{"formula": "claudetite (arsenious oxide)", "sg": "P21/c", "case": "at 300 K", "xc": "r²SCAN+rVV10", "cutoff frequency for 50% of the phonon heat transport [cm-1]": 44, "cutoff frequency for 90% of the phonon heat transport [cm-1]": 304}
{"formula": "Al1 Cu1 Ge1 Se4", "sg": "I-4", "xc": "r2SCAN", "piezoelectric stress coefficient e_33 maximized over crystal orientation [C/m²]": 0.09, "maximum longitudinal piezoelectric coefficient d_33* [pC/N]": 1.2, "maximum shear piezoelectric response d_shear [pC/N]": 2.5, "absolute value of the hydrostatic piezoelectric charge coefficient [pC/N]": 0.0, "largest longitudinal open-circuit electric field per unit uniaxial stress [mV m/N]": 13.0, "max. coupling kt² [%]": 0.1}
{"formula": "W2N", "sg": "P63/mmc", "case": "at 600 K", "xc": "r2SCAN", "cubic-to-harmonic force ratio in percent at classical thermal displacements": 17, "percentage contribution of four-phonon processes to the scattering of heat-carrying phonons": 19, "percentage contribution of tunneling to thermal conductivity": 0.00}
{"formula": "Ba7Pt(BO3)6", "sg": "R-3", "xc": "r2SCAN", "gravimetric heat capacity at constant volume (298 K) [J g⁻¹ K⁻¹]": 0.366}
{"formula": "Hf1 Nb1 O4", "sg": "I41md", "xc": "HSE06", "high-frequency dielectric constant": 4.84, "index of refraction (n)": 2.20, "double refraction": 0.092, "reflectivity below the band gap": 0.141, "electronic polarizability [Å³ per formula unit]": 9.90}
{"formula": "Pd1 S3 Si1", "sg": "C2/m", "xc": "r²SCAN and r²SCAN+rVV10", "static relative permittivity": 7.5}
{"formula": "Ge4 Y5", "sg": "Cmce", "xc": "r2SCAN", "mean atomic volume [Å^3/atom]": 24.4, "measured": "Ge4 Y5 (Pnma): volume 24.04 Å³/atom (298 K, diffraction)"}
{"formula": "Ni1 O10 Te2 V2", "sg": "P-1", "case": "at 600 K", "xc": "r²SCAN+U", "lattice thermal conductivity κ_L of an individual 100 nm crystallite along the a axis [W/(m·K)]": 1.9, "b-axis κ_ph within one 100 nm crystallite [W/(m·K)]": 2.6, "intragranular κ_lat along the c axis (grain size 100 nm) [W/(m·K)]": 2.0}
{"formula": "Cu2 S3 Se1 Sn1 Zn1", "sg": "P1", "xc": "r2SCAN", "calculated E_g (direct) [eV]": 0.37, "calculated E_gap with SO coupling [eV]": 0.37}
{"formula": "Mn1 O6 Sb1 V1", "sg": "Pbcn", "xc": "r²SCAN+U and HSE06", "max. polar LO freq. [cm-1]": 877}
{"formula": "Ag2MgGeS4", "sg": "Pmn21", "xc": "r2SCAN", "remark": "without LO-TO splitting", "maximum zone-center phonon frequency (no LO-TO splitting) [cm-1]": 391}
{"formula": "Pt3Te2", "sg": "R32", "xc": "r2SCAN", "ρ_a(300 K) [uOhm cm]": 21, "c-axis resistivity at room temperature [uOhm cm]": 23}
{"formula": "B2 Cr1 F8", "sg": "C2/c", "case": "at 300 K", "xc": "r²SCAN+U", "wavenumber below which modes carry 50% of the heat in a polycrystal with 100 nm grains [cm-1]": 44, "wavenumber below which modes carry 90% of the heat in a polycrystal with 100 nm grains [cm-1]": 386}
{"formula": "F5 In1 Zr1", "sg": "P21/c", "xc": "r2SCAN", "high-frequency dielectric constant": 3.22, "index of refraction (n)": 1.80, "double refraction": 0.057, "reflectivity below the band gap": 0.081, "electronic polarizability [Å³ per formula unit]": 10.8, "max. polar LO freq. [cm-1]": 585}
{"formula": "AlTa(PO4)2(SO4)", "sg": "Cc", "xc": "r2SCAN", "largest component of the Pockels tensor [pm/V]": 2.80, "max. electro-optic FOM (n³r) [pm/V]": 13.7, "maximum electro-optic figure of merit n³r/ε (ε along the field) [pm/V]": 1.58}
{"formula": "Zr2NiP2", "sg": "P63/mmc", "xc": "r2SCAN", "highest phonon frequency ω_max [cm-1]": 443, "phonon band center [cm-1]": 243, "Debye temperature Θ_D based on the mean phonon frequency ⟨ω⟩ [K]": 465, "widest gap in the phonon density of states [cm-1]": 61, "zero-point vibrational energy (ZPVE) [meV atom⁻¹]": 45.1, "gravimetric heat capacity at constant volume (298 K) [J g⁻¹ K⁻¹]": 0.362}